DFT results

| crystal | space group | system | method | remark | result | measured |
|---|---|---|---|---|---|---|
| Fe$_2$Pt$_2$O$_7$ | P$\bar{1}$ | - | r²SCAN+U | - | maximum local magnetic moment 3.90 μB; magnetic polarization J 0.00 T; E(lowest non-FM order) − E(FM) -57 meV per magnetic atom | - |
| Sr2Mg2Sb3 | C2/m | - | r²SCAN+rVV10 | - | bulk elastic modulus 40 GPa | - |
| In$_2$PTe | P$\bar{3}$m1 | - | r²SCAN+rVV10 | - | atomic volume 30.7 Å3/atom | - |
| Sr$_2$FeCrAsO$_3$ | P4/nmm | - | HSE06 | - | computed bandgap 1.19 eV | - |
| Mg$_6$Hf$_2$N$_6$ClF | Fm$\bar{3}$m | - | r2SCAN | - | computed bandgap 2.13 eV | - |
| La$_2$BiO$_2$ | Cmce | - | r²SCAN+rVV10, from the elastic constants | - | longitudinal sound velocity v$_l$ (polycrystalline average) 3.75 km/s; polycrystalline transverse sound velocity 2.14 km/s; Debye characteristic temperature from elastic data 244 K | - |
| Sr$_7$Pb$_2$Be$_6$Ti$_8$O$_{31}$ | C2 | - | r2SCAN | - | net magnetization 0.00 μB per atom | - |
| Sr$_{15}$LaBi$_{12}$Br$_4$ | P2 | - | r²SCAN+rVV10 | the magnetic order is undecided | net magnetization 0.03 μB per atom | - |
| In$_5$SnO$_8$ | F$\bar{4}$3m | - | r²SCAN+rVV10 | - | reflectance contrast between polarisations at 555 nm 0 points | - |
| AgPd$_2$Al$_5$O$_8$(OH)$_2$ | P2/m | - | r2SCAN | the magnetic order is undecided | net magnetization 0.02 μB per atom | - |
| ZrTiInC | P6$_3$mc | spin-orbit: if heavy | r2SCAN | - | lowest principal value of ρ$_e$-ph at 300 K from r2SCAN with any correction for spin-orbit interaction 10.25 μΩ·cm; maximum-to-minimum directional resistivity ratio from r2SCAN with any spin-orbit coupling correction 7.31; electrical resistivity due to phonon scattering at 77 K in the Ziman approximation, using r2SCAN with any correction for spin-orbit interaction 1.57 μΩ·cm; (1/ρ)(dρ/dT) of the phonon-limited resistivity at 300 K in r2SCAN with any SOC correction 0.411 % per K; electron Drude lifetime τ$_D$ at T = 300 K from r2SCAN, with spin–orbit correction if any 26.5 fs; r²SCAN intraband plasma frequency with spin-orbit coupling correction, if any 3.58 eV | - |
| La$_2$Ni$_2$I | P$\bar{6}$m2 | - | r2SCAN | - | net magnetization 0.00 μB per atom | - |
| MgMoO$_4$ | C2/m | - | r2SCAN | - | computed minimum direct energy gap 4.55 eV | - |
| CuAl$_4$O$_8$H$_3$ | R$\bar{3}$m | - | r2SCAN | - | density ρ 3.83 g/cc; energy relative to competing phases 26 meV atom⁻¹; energy of cohesion 5.42 eV/atom | - |
| TaNiGa(100) surface | F$\bar{4}$3m | NM calculation | r2SCAN | - | surface energy σ 2.82 J m-2 | - |
| ScTiN2 | I41/amd | (100) surface | PBEsol | - | surface energy σ 1.40 J m-2 | - |
| Zn$_2$HfTiN$_4$ | Pmn2$_1$ | - | HSE06 | - | atomic volume 12.7 Å3/atom | - |
| Pb$_6$ZrTe$_8$ | Fm$\bar{3}$m | - | r²SCAN+rVV10 | without LO-TO splitting | highest optical phonon frequency at Γ 146 1/cm | - |
| Mg$_{13}$GeO$_{12}$ | R$\bar{3}$m | - | r2SCAN | - | spectral width of the transparent region above the lowest plasmon frequency 0.05 eV; width of the energy window where the principal components of Re ε differ in sign 1.32 eV; C* value in CIELAB colour space 37; perceptual lightness L* 54; a* 8; b* component in CIE L*a*b* color space 37 | - |
| ScHfAu$_2$(110) surface | Fm$\bar{3}$m | - | r2SCAN | - | surface energy σ 1.34 J m-2 | - |
| Ca$_5$Sn$_2$Ge$_2$Te$_3$(111) surface | P4/mmm | - | r2SCAN | - | surface energy σ 0.43 J m-2 | - |
| Mn$_2$ZrAl | Fm$\bar{3}$m | - | r2SCAN | - | modulus of rigidity (G) 50 GPa; Young's modulus (Y) 125 GPa | - |
| Si$_3$N$_4$ | P3 | - | r2SCAN | - | net magnetization 0.00 μB per atom | - |
| SrBr3 | R-3c | - | r2SCAN | - | computed bandgap 0.00 eV | - |
| Lu2O3 | Immm | - | PBE0 | - | formation energy -3.46 eV/atom | Lu2O3 (body-centred cubic, Ia-3): formation enthalpy -448.9 kcal/mol (298.15 K) |
| CrB-type WB | - | - | r2SCAN | - | bulk elastic modulus 361 GPa | WB (I41/amd): bulk modulus 381 GPa (powder, radial X-ray diffraction in a diamond anvil cell to 36 GPa) |
| VMn$_5$Al$_2$Si$_{10}$ | P2 | - | r2SCAN | - | atomic volume 11.8 Å3/atom | - |
| X2-Lu$_2$SiO$_5$ | C2/c | - | r2SCAN | - | density ρ 7.42 g/cc; energy relative to competing phases -10 meV atom⁻¹; energy of cohesion 7.06 eV/atom | density 7.35 g/cm³ (single crystal) |
| Al$_4$Si$_3$N$_8$ | R3m | - | HSE06 | - | formation energy -1.08 eV/atom | - |
| Na$_2$Li$_2$BaBi$_2$ | R$\bar{3}$m | - | HSE06+D3 | - | computed minimum direct energy gap 1.14 eV; density ρ 5.39 g/cc; energy relative to competing phases 30 meV atom⁻¹ | - |
| GdFeNi$_4$ | Cmmm | - | r2SCAN | - | computed bandgap 0.00 eV | - |
| RaInO$_3$ | Pm$\bar{3}$m | - | r2SCAN | - | net magnetization 0.20 μB per atom | - |